First-principles data

epsilon-Bi2O3 was studied in SevenNet-0+D3(BJ) (machine-learned potential), where its mean atomic volume equals 17 A^3/atom. Experimentally, it has a volume of 17.62 Å³/atom (293 K, diffraction). Within LAK, B2 PdMg (uniaxially strained by +2% along [001]) is found to have a density of states within about 0.2 eV of the Fermi energy of 0.410 states/eV per atom, an avg. Fermi velocity vF of 6.471 10⁵ m/s and a σ (uniaxial, tension positive) of -0.962 GPa. NaTlSb2Te4 (C2/m) was studied in PBEsol, where its heat of formation equals -0.3 eV atom⁻¹. CuVCl2F (C2/m) (1.5 GPa) was studied in BLYP, where its net spin moment equals 0.0 Bohr magnetons per atom.